Computed values

formula  space group  system  observed  method  remark  result
thoreaulite (O6SnTa2)  -  -  O6SnTa2 (Cc): volume 12.85 Å³/atom (diffraction)  r2SCAN  -  volume 13.0 Å³/atom
FeINiTh2  P-6m2, no. 187  -  -  r2SCAN  -  density 9.15 g/cm³; energy above competing phases 86 meV/atom; cohesive energy 4.96 eV/atom; states at Fermi level 0.87 per eV per atom
Ce2N2Te  I4/mmm  -  -  r²SCAN+rVV10  -  density 7.19 g/cm³; energy above competing phases -170 meV/atom; cohesive energy 5.98 eV/atom
B3Ba4KN6  R-3m, no. 166  site: Ba2  -  an estimate of the light of Eu²⁺ (r²SCAN+U ΔSCF and a learned potential's force constants, scaled to measurement)  -  estimated energy of Eu²⁺'s 5d-4f emission 1.96 eV
PdS2W  P6_3mc, no. 186  -  -  r²SCAN+rVV10  -  calculated band gap 0.33 eV
Nb3Sb4Te3  Im-3m  (211) surface, another cut  -  r2SCAN  -  surface energy 0.82 J/m2
GaAs doped to 10^19.3 cm⁻³ with zinc and grown at 900 °C with the anion chemical potential a fraction 0.8 of the way from the anion-poor to the anion-rich limit  -  -  -  HSE (33% exact exchange) defect energies in mass action  -  log10 of the holes per cm³ 19.30; supersaturation -0.372 eV
(10-12)-oriented AgAsSr surface  P6_3/mmc, no. 194  -  -  r²SCAN+rVV10  -  ionization energy 3.41 eV
AgAu2Th  Fm-3m, no. 225  -  -  r2SCAN  -  net magnetic moment 0.00 μB/atom
Ni2SnY4Zn  I4/mcm, no. 140  -  -  r2SCAN  -  volume 23.6 Å³/atom
Ag2F4Mg  I4/mmm, no. 139  -  -  HSE06  -  calculated band gap 3.42 eV
B2 AlCo  -  -  -  PBE  -  net magnetic moment 0.00 μB/atom
Cd2Zr  I4/mmm, no. 139  -  -  r2SCAN  the magnetic order is undecided  net magnetic moment 0.00 μB/atom
(101)-oriented D022 Ni3V surface  I4/mmm, no. 139  nonmagnetic calculation  -  PBE  -  surface energy 2.82 J/m2
BiLiO6W  P312, no. 149  -  -  r²SCAN+rVV10  -  formation energy -1.75 eV/atom
SrLaNi2N2  Pmn21  -  -  r2SCAN  -  formation energy -0.79 eV/atom
CuLiO6Ta2  R3, no. 146  -  -  r2SCAN  -  density 8.14 g/cm³; energy above competing phases 52 meV/atom; cohesive energy 6.43 eV/atom
(101)-oriented PtW surface  P4/mmm, no. 123  -  -  PBE  -  surface energy 2.18 J/m2
CdHg2S4Zn  P-4m2, no. 115  -  -  r²SCAN+rVV10  -  volume 23.8 Å³/atom
LaNbO2F4  P63/m  -  -  HSE06  -  calculated least direct gap 4.83 eV
Bi2CuLa  Cmcm, no. 63  -  -  r2SCAN  -  net magnetic moment 0.00 μB/atom
CdCl4Na2  Pbam, no. 55  -  -  r²SCAN+rVV10  -  volume 23.0 Å³/atom
AsLuPd  P-62m, no. 189  -  -  HSE06  -  calculated band gap 0.00 eV
InP doped with magnesium to 5×10¹⁶ cm⁻³ and strained by +0.6%  -  -  -  VASP (PBEsol)  -  binding energy 28.3 meV; rms radius 3.49 nm; freeze-out temperature 113 K